Calculated properties

- PdNi7Ge4Si4 in Pm, No. 6, -0.8% axial strain in the [001] direction: PBEsol density of states within about 0.4 eV of the Fermi level 0.287 states/eV per atom, energy relative to the unstrained cell 0.305 meV/atom, uniaxial stress, positive in tension -1.025 GPa
- Pb3C2Ge in P3m1, +0.75% biaxial strain in the (0001) plane: PBE volume 24 Å³/atom
- Se (selenium) in Pmma, No. 51: PBE+D3(BJ) (remark: doubtful: it relaxed to a cell whose proportions differ from the given one's by over 8%) volume 22 Å³/atom; vs measured: Se (P21/c): volume 28.47 Å³/atom (173 K, diffraction)
- wurtzite AlN in P63mc, +2% uniaxial strain along [0001]: PBEsol hole mass (harmonic mean over directions) 0.734 m_e, energy relative to the unstrained cell 4.136 meV/atom, uniaxial stress, positive in tension 6.495 GPa
- Cs6ZnSnSe6 in Cm, No. 8: PET-OMat-S+D3(BJ) (machine-learned potential) volume 40 Å³/atom
- B2NSb in P-6m2, No. 187: LDA formation energy 1.5 eV/atom
- K2Sr8Si3S5 in Fmm2, No. 42: SevenNet-l3i5 (machine-learned potential) (remark: without LO-TO splitting) highest zone-center phonon frequency 396 cm-1
- AlBSb2 in R3m, No. 160: PBE+D3 (remark: doubtful: it includes the strain energy of another functional's geometry) formation energy 0.3 eV/atom
- demicheleite-(I) (bismuth sulfoiodide): rev-vdW-DF2 (remark: doubtful) hole mass (harmonic mean over directions) 0.681 m_e
- Pd2Zn3 in P4/mmm, No. 123: PET-OMat-S (machine-learned potential) volume 15 Å³/atom
- PdGeO2 in R-3m, No. 166, +2.4% isotropic strain within the (0001) plane: PBEsol volume 12 Å³/atom
- MnSnO3 (manganese metastannate) in R3c, No. 161, at a pressure of 2.5 GPa: PBEsol (remark: doubtful) density of states within about 0.2 eV of the Fermi level 0.098 states/eV per atom, spin polarisation near the Fermi level 79.04 %